- BCo (No. 62): BLYP volume 8.1 Å³ per atom [measured: volume = 7.86 Å³/atom (diffraction)]